Computed values

[LAK] cadmium mercury telluride (Cd₅HgTe₆) (space group C2/m, #12), P = 4 GPa (remark: doubtful): density of states within about 0.4 eV of the Fermi level = 0.206 states/eV per atom
[r2SCAN meta-GGA] bismuth gallium sulfide (BiGaS₃) (space group R3c, #161): calculated band gap = 1.07 eV
[DFT (PBE)] TiGe (space group P63/mmc): density of states within about 0.2 eV of the Fermi level = 0.293 states/eV per atom, mean Fermi velocity = 3.269 10⁵ m/s, shear modulus (Hill average) = 17.59 GPa, Young's modulus (Hill average) = 49.22 GPa, Poisson's ratio (Hill average) = 0.399
[PET-OMat-S (machine-learned potential)] zirconium tin nitride (Zr₃Sn₃N₈) (space group R3, #146): volume = 15.9 Å³/atom
[DFT-LDA] hafnium cobalt iridium silicide (HfCoIrSi₂) (space group Cmme, #67): density of states within about 0.2 eV of the Fermi level = 0.475 states/eV per atom, spin polarisation near the Fermi level = 2.19 %, largest spin moment on one atom = 0.196 μB
[DFT (PBEsol)] alpha-iron disilicide, -1.5% uniaxial strain parallel to [100]: density of states within about 0.2 eV of the Fermi level = 0.367 states/eV per atom, mean Fermi velocity = 2.379 10⁵ m/s
[RPBE] Ge₅Si₃Sn₂ (space group R3m, #160) (remark: doubtful: it includes the strain energy of another functional's geometry): energy of formation = 0.10 eV/atom
[r2SCAN meta-GGA] cesium copper chloride (CsCu₂Cl₃) (space group Cmcm, #63), (001) in-plane biaxial strain of +3%: longest distance from Cs to its first shell of neighbours = 3.614 Å, strain normal to the (001) plane = -2.275 %
[r2SCAN+D3(BJ)] zinc blende cadmium(II) sulfide (space group F4̄3m, #216), (001) in-plane biaxial strain of -0.5%: volume = 24.9 Å³/atom; vs measured: unstrained CdS (F-43m): volume 24.81 Å³/atom (diffraction)
[MACE-MPA-0 (machine-learned potential)] Ag-Cu-Sn compound AgCu₅Sn₂ (space group Pm, #6), under biaxial strain of +3% in the (100) plane, other dimensions fixed: energy relative to the unstrained cell = 16.38 meV/atom, mean in-plane stress, positive in tension = 5.211 GPa
[MACE-MPA-0 (machine-learned potential)] magnesium cobalt titanium oxide (MgCoTi₄O₈) (space group F4̄3m, #216): lowest optical phonon at the zone centre (negative if imaginary) = 123.5 cm⁻¹
[MACE-MPA-0 (machine-learned potential)] HfO₆SiZn₂ (space group R3, #146): volume = 10.6 Å³/atom
[PET-OMat-S (machine-learned potential)] Cs4V2S5 (space group Cm), -0.8% biaxial strain in the (010) plane: energy relative to the unstrained cell = 0.392 meV/atom, mean in-plane stress, positive in tension = -0.172 GPa
[SCAN] tin germanide (SnGe) (space group F222, #22), (100) in-plane biaxial strain of -3.6%: density of states within about 0.2 eV of the Fermi level = 0.384 states/eV per atom
[PW91] barium copper telluride (Ba₂CuTe₃) (space group P6̄, #174): calculated band gap = 0.00 eV
[DFT (PBE)] tungsten mononitride (space group P6₃/mmc, #194): volume = 10.2 Å³/atom; vs measured: WN (P-6m2): volume 10.23 Å³/atom (diffraction)
[PBE+D3(BJ)] beta-gallium(II) sulfide, (0001) in-plane biaxial strain of +4.5% (remark: doubtful): calculated band gap = 0.67 eV; vs measured: unstrained GaS (P63/mmc): band gap 2.53 eV
[r2SCAN meta-GGA] tungsten hafnium telluride (WHfTe₄), freestanding sheet: work function = 4.64 eV
[PBE+D3] GaSe, sheet: calculated band gap = 1.86 eV
[SevenNet-l3i5 (machine-learned potential)] GaAl3O6 (space group Pm): energy of formation = -2.64 eV/atom
[r2SCAN+SOC] Pt2CuAl6 (space group I4/mmm): calculated band gap = 0.00 eV
[DFT (PBE)] strontium lead zirconium oxide (SrPbZr₂O₆) (space group Pmm2, #25), under biaxial strain of +1.6% in the (010) plane, other dimensions fixed (remark: doubtful): mean electron mass = 1.29 m_e
[DFT-LDA] GeNiPdSi (space group Pmc2₁, #26), +1.2% uniaxial strain parallel to [100]: longest distance from Si to its first shell of neighbours = 2.431 Å, mean transverse strain = -0.449 %
[GLLB-SC] Hf₂S₃Se₃Sn, freestanding sheet, under an in-plane biaxial strain of +3%: hole mass (harmonic mean over directions) = 0.312 m_e
[PET-OMat-S (machine-learned potential)] MnNbP2 (space group P-3m1) (remark: without LO-TO splitting): top optical phonon = 355 cm-1
[DFT (PBE)] Cd₂MgSTe₂ (space group Imm2, #44), (100) in-plane biaxial strain of +3%: calculated smallest direct gap = 0.538 eV
[DFT-LDA] MoSeTe (space group R3m, #160): mean electron mass = 0.48 m_e
[DFT (PBEsol)] sodium copper gallium oxide (NaCuGa₂O₄) (space group P6̄m2, #187) (remark: doubtful): density of states within about 0.2 eV of the Fermi level = 0.103 states/eV per atom
[DFT-LDA] yttrium gallium aluminum phosphide (YGa₂AlP₄) (space group Pm, #6): mean electron mass = 0.39 m_e
[GFN1-xTB (tight binding)] GeN₈Si₄Sn (space group Pm, #6): lowest optical phonon at the zone centre (negative if imaginary) = 92.82 cm⁻¹
[DFT (PBEsol)] Ga2Te5 (space group I4/m): volume = 30.2 Å³/atom
[PBE+D3(BJ)] NbSeTe (space group P6̄m2, #187), ordered, space group P6̄m2, 5% unlike pairs: calculated band gap = 0.00 eV